Zr3O (space group P6322, #182), Pb atom occupying a Zr lattice site (Pb_Zr), on 1 of 18 sublattice sites; HSE06; near-Fermi-level density of states (DOS, window half-width ≈ 0.4 eV): 0.483 states/eV per atom
Al2Cr (space group Cmcm, #63), neutral Cr-site vacancy (V_Cr), 48-atom supercell; PBEsol; near-Fermi-level density of states (DOS, window half-width ≈ 0.4 eV): 0.523 states/eV per atom; degree of spin polarisation around EF: -3.31 %; net spin magnetic moment per cell: 2.301 μ_B; maximum atom-resolved spin moment: 1.941 μ_B
BaMnGa2Ge (space group P2/m), In substituting for Ga, 1 in 12; LDA; near-Fermi-level density of states (DOS, window half-width ≈ 0.4 eV): 0.412 states/eV per atom
C15 Ir2Np; HSE06; near-Fermi-level density of states (DOS, window half-width ≈ 0.4 eV): 0.663 states/eV per atom; degree of spin polarisation around EF: 39.59 %; maximum atom-resolved spin moment: 3.693 μ_B; vs observed: ordered moment 0.6 μB (polycrystal, for Np, 237Np Mössbauer hyperfine field)
Nb5Te4 (space group I4/m, #87); rev-vdW-DF2; near-Fermi-level density of states (DOS, window half-width ≈ 0.4 eV): 0.653 states/eV per atom
InCu3Au4 (space group C2/m, #12), neutral Au-on-In antisite defect (Au_In), 32-atom supercell; r2SCAN+SOC (remark: doubtful); near-Fermi-level density of states (DOS, window half-width ≈ 0.4 eV): 0.301 states/eV per atom
Ir6CrTi (space group P4/mmm, #123); r2SCAN+rVV10; near-Fermi-level density of states (DOS, window half-width ≈ 0.4 eV): 0.741 states/eV per atom; degree of spin polarisation around EF: 26.89 %; maximum atom-resolved spin moment: 2.179 μ_B
Cu2Ba3Si4 (space group C2/m, #12), neutral interstitial Si (Si_i), 27-atom supercell; r2SCAN; near-Fermi-level density of states (DOS, window half-width ≈ 0.4 eV): 0.401 states/eV per atom
VTiSrO5 (space group C2/c, #15); AM05; near-Fermi-level density of states (DOS, window half-width ≈ 0.4 eV): 0.399 states/eV per atom; degree of spin polarisation around EF: 58.50 %; maximum atom-resolved spin moment: 0.677 μ_B
PdNbTi2 (space group P4/mmm, #123), neutral Nb-site vacancy (V_Nb), 32-atom supercell; HSE06; near-Fermi-level density of states (DOS, window half-width ≈ 0.4 eV): 0.796 states/eV per atom
SnTi3 (space group I4/mmm, #139), vanadium atom occupying a Ti lattice site (site 1 of 2), on 1 of 27 sublattice sites; HSE06 (remark: doubtful: the cells may be in different spin or electronic states, so their differences needn't come from the stated change); near-Fermi-level density of states (DOS, window half-width ≈ 0.4 eV): 0.517 states/eV per atom
V-phase AlSc2Si2, neutral Si-on-Sc antisite defect (Si_Sc), 30-atom supercell; mBEEF; near-Fermi-level density of states (DOS, window half-width ≈ 0.4 eV): 0.363 states/eV per atom
ordered Hf0.5Zr0.5Zn2 (space group F-43m, #216), Ti atom occupying a Hf lattice site (Ti_Hf), on 1 of 4 sublattice sites; HSE06; near-Fermi-level density of states (DOS, window half-width ≈ 0.4 eV): 0.349 states/eV per atom; degree of spin polarisation around EF: -2.06 %; net spin magnetic moment per cell: 9.767 μ_B; maximum atom-resolved spin moment: 1.661 μ_B
RhNb (space group Pmma, #51), Pt atom occupying a Rh lattice site (Pt_Rh) (site 2 of 2), on 1 of 12 sublattice sites; PBEsol; near-Fermi-level density of states (DOS, window half-width ≈ 0.4 eV): 0.848 states/eV per atom
Ga2PtZr (space group Pnma, #62); PBEsol; near-Fermi-level density of states (DOS, window half-width ≈ 0.4 eV): 0.255 states/eV per atom
Cu2YCa2 (space group P4/mbm, #127); r2SCAN+D3(BJ)-ATM; near-Fermi-level density of states (DOS, window half-width ≈ 0.4 eV): 0.680 states/eV per atom